V5Ru6Zn (Cmmm)
functional: r²SCAN+SOC
average volume per atom: 13.3 Å³/atom

RbTlIn2I2Cl2 (P2/m)
functional: DFT-r2SCAN
average volume per atom: 40.3 Å³/atom

CoPd2Ni (No. 160)
functional: DFT-PBEsol
average volume per atom: 12.7 Å³/atom

Ba2Sr2Ir2O9 (P-3m1)
functional: DFT-r2SCAN
average volume per atom: 15.9 Å³/atom

Mg4Ag6InHg (No. 10)
functional: PET-MAD-S 1.6 (machine-learned potential)
average volume per atom: 18.4 Å³/atom

AgAl8 (No. 139)
functional: DFT-r2SCAN
average volume per atom: 16.1 Å³/atom

Mg4Cd4S4Te3Se (I4/mmm)
functional: PET-MAD-S 1.6 (machine-learned potential)
average volume per atom: 22.8 Å³/atom

magnesium dicarbide (No. 12)
functional: DFT-r2SCAN
average volume per atom: 12.0 Å³/atom

scandium oxide chloride (No. 59)
functional: r²SCAN+D3(BJ)
average volume per atom: 18.4 Å³/atom

MgRu2Sn2 (No. 127)
functional: DFT-r2SCAN
average volume per atom: 17.8 Å³/atom

chalcopyrite silver aluminium diselenide (No. 122)
functional: DFT (LDA)
average volume per atom: 23.6 Å³/atom
experiment: volume 23.83 Å³/atom (diffraction)

BaSr2TeS2 (Cc)
functional: GAM
average volume per atom: 34.2 Å³/atom

RbYTlInI6 (No. 146)
functional: MS-PBEl
average volume per atom: 52.0 Å³/atom

Pb2Sn2S2TeSe (No. 12)
functional: PET-OMat-S (machine-learned potential)
remark: doubtful: the cells may differ in a second way, such as a distortion that only some of them made, so their differences needn't come from the stated change
average volume per atom: 28.8 Å³/atom

In3Ga3S2Te4 (No. 8)
functional: r²SCAN+D3(BJ)
average volume per atom: 30.9 Å³/atom

Y3Cu4Ga4 (No. 71)
functional: DFT-PBEsol
average volume per atom: 17.5 Å³/atom

K6AsBi (P-6m2)
functional: SCAN+rVV10
average volume per atom: 40.3 Å³/atom

rutile (titanium(IV) oxide)
functional: r²SCAN+D3(BJ)
average volume per atom: 10.3 Å³/atom
experiment: volume 10.39 Å³/atom (300 K, diffraction)

B4AlSbP2As2 (No. 44)
functional: DFT-PBEsol
average volume per atom: 14.9 Å³/atom

BaSrMg2In6 (No. 21)
functional: DFT-HSE06
average volume per atom: 28.9 Å³/atom

LiLuRhSb (No. 44)
functional: DFT-r2SCAN
average volume per atom: 17.4 Å³/atom

TiMo (No. 59)
functional: PET-OMat-S (machine-learned potential)
average volume per atom: 16.2 Å³/atom

Hf2TiAl3 (No. 194)
functional: DFT-PBEsol
average volume per atom: 17.6 Å³/atom

Ag2GeS3 (P21/c)
functional: DFT-PBEsol
average volume per atom: 21.9 Å³/atom
experiment: Ag2GeS3 (Cmc21): volume 22.06 Å³/atom (diffraction)